Q: What does PET-OMat-S (machine-learned potential) give for FeCo$_2$Pd (space group C2/m)?
A: The volume is 12.6 Å³/atom.

Q: What does PBE0@PBE give for ordered In$_{0.25}$Ga$_{0.75}$P (space group P3m1)?
A: The theoretical band gap is 2.10 eV.

Q: What does MACE-MPA-0 (machine-learned potential) give for Al$_4$B$_4$N$_5$As$_3$ (space group P3m1) (remark: without LO-TO splitting)?
A: The highest zone-center phonon frequency is 1058 cm-1.

Task: estimate the DFT (LDA) result for Sc6InN7 (space group Immm) (at 3 GPa).
Answer: volume 11.0 Å³/atom

Task: estimate the SevenNet-0 (machine-learned potential) result for In3PAs2 (space group Imm2).
Answer: bulk modulus 46 GPa

Q: What does HSE06@PBE give for LiC (space group Immm) (-1.2% biaxial strain in the (001) plane)?
A: The theoretical band gap is 4.43 eV.

Task: estimate the DFT (LDA) result for cubic NaTaO$_3$ (space group Pm$\bar{3}$m) (remark: doubtful).
Answer: lowest optical phonon at the zone centre (negative if imaginary) -69.91 cm⁻¹

Task: estimate the PBEsol+SOC result for ScTaIn$_2$As$_2$ (space group F222) (under biaxial strain of +2.25% in the (001) plane).
Answer: density of states within about 0.2 eV of the Fermi level 0.497 states/eV per atom

Q: What does DFT-PBEsol give for ErSi2 (space group P6/mmm) (-2% uniaxial strain along [0001])?
A: The volume is 17.5 Å³/atom.

Task: estimate the DFT-PBEsol result for HfGeO$_4$ (space group Cmmm) (+1.8% shear, axes [001] and [100]).
Answer: mean distance to the nearest neighbour 1.941 Å, shortest distance from O to its first shell of neighbours 1.897 Å and longest distance from O to its first shell of neighbours 2.100 Å

Q: What does DFT (LDA) give for Mo$_2$S$_2$SeTe (space group P3m1)?
A: The volume is 19.4 Å³/atom.

Q: What does HSE06@PBE give for SiCO$_4$ (space group P6$_3$mc)?
A: The theoretical band gap is 7.55 eV.

Q: What does DFT-PBEsol give for ordered Mg$_{0.5}$Zn$_{0.5}$O (space group R$\bar{3}$m) (-1% [0001] uniaxial strain)?
A: The theoretical band gap is 2.60 eV.
Experimentally, Mg0.5Zn0.5O (alloy) has a band gap of 4.5 eV (film, metastable solid solution).

Task: estimate the SevenNet-0 (machine-learned potential) result for FeNi$_2$O$_4$ (space group Fd$\bar{3}$m) (under biaxial strain of -0.75% in the (001) plane).
Answer: energy relative to the unstrained cell 0.447 meV/atom and mean in-plane stress, positive in tension -0.932 GPa

Q: What does DFT-r2SCAN give for InBPAs (space group R3m)?
A: The elastic constant C33 is 224.3 GPa, the elastic constant C44 is 46.46 GPa, the Poisson's ratio (Hill average) is 0.250, the Vickers hardness (empirical estimate) is 7.576 GPa, the longitudinal speed of sound in a polycrystal is 5.527 km/s and the transverse speed of sound in a polycrystal is 3.192 km/s.

Q: What does DFT-PBE give for LiNb$_2$AgO$_6$ (space group R32) (-1% [0001] uniaxial strain)?
A: The theoretical smallest direct gap is 1.403 eV.

Q: What does optB88-vdW give for MoTeSe (space group R3m) (under biaxial strain of +1% in the (0001) plane)?
A: The energy relative to the unstrained cell is 2.470 meV/atom and the mean in-plane stress, positive in tension is 1.617 GPa.

Task: estimate the DFT (LDA) result for a sheet of AlBAs2.
Answer: ionization energy 5.20 eV

Task: estimate the r²SCAN+D3(BJ)-ATM result for filled skutterudite LaRu$_4$P$_{12}$.
Answer: density of states within about 0.4 eV of the Fermi level 0.198 states/eV per atom

Q: What does HSE06@PBE give for AgTaO$_3$ (space group R$\bar{3}$c) (+1.5% [1$\bar{1}$00] uniaxial strain)?
A: The theoretical smallest direct gap is 3.861 eV.

Q: What does MACE-MPA-0 (machine-learned potential) give for Ca$_2$TiRuO$_6$ (space group P4/mmm)?
A: The lowest optical phonon at the zone centre (negative if imaginary) is -193.7 cm⁻¹.

Task: estimate the PBE+D3(BJ) result for Mo$_4$S$_3$Se$_4$Te (space group Pm) (-1% [010] uniaxial strain).
Answer: volume 19.1 Å³/atom

Task: estimate the DFT-PBE result for GdTlSeTe (space group R3m) (remark: doubtful: the gap is so narrow that the bands may be inverted).
Answer: hole mass (harmonic mean over directions) 0.237 m_e

Q: What does DFT-PBEsol give for NbSe$_2$F (space group P4/mmm)?
A: The density of states within about 0.2 eV of the Fermi level is 0.389 states/eV per atom, the mean Fermi velocity is 5.693 10⁵ m/s and the energy relative to the Amm2 structure is -29.33 meV/atom.

Task: estimate the r²SCAN+rVV10 result for HfZr2NbO8 (space group R-3m) (at 7.5 GPa) (remark: doubtful).
Answer: density of states within about 0.4 eV of the Fermi level 0.318 states/eV per atom

Q: What does rev-vdW-DF2 give for α-GeSe (under biaxial strain of -3% in the (100) plane, other dimensions fixed)?
A: The mean distance to the nearest neighbour is 2.583 Å, the shortest distance from Ge to its first shell of neighbours is 2.583 Å and the longest distance from Ge to its first shell of neighbours is 2.591 Å.

Task: estimate the PET-OMat-S (machine-learned potential) result for zinc blende InP.
Answer: volume 26.4 Å³/atom
Measurements on InP (F-43m) find a volume of 25.27 Å³/atom (diffraction).

Q: What does DFT-PBE give for TiSi$_2$O$_6$ (space group C2)?
A: The hole mass (harmonic mean over directions) is 2.622 m_e.

Q: What does DFT-PBEsol give for Ga$_3$PSb$_2$ (space group P3m1)?
A: The density of states within about 0.2 eV of the Fermi level is 0.049 states/eV per atom.

Q: What does HSE06@PBE give for InAlO$_3$ (space group R32) (+0.75% [0001] uniaxial strain)?
A: The theoretical band gap is 4.16 eV.

Q: What does DFT (LDA) give for Ca$_2$HgSb (space group Fm$\bar{3}$m) (under biaxial strain of +2% in the (111) plane) (remark: doubtful)?
A: The energy relative to the unstrained cell is 5.619 meV/atom.

Q: What does DFT-PBEsol give for In3AsSb2 (space group Imm2)?
A: The longest distance from In to its first shell of neighbours is 2.824 Å.